Computed values

compound; space group; system; functional; cell volume per atom [A^3/atom]; experiment
Al5NPAs3; R3m; at 6 GPa; PET-MAD-S 1.6 (machine-learned potential); 18.5; -
MnTe2; No. 64; +1.6% biaxial strain in the (001) plane; LDA; 23.5; unstrained MnTe2 (Pa-3): volume 27.89 Å³/atom (diffraction)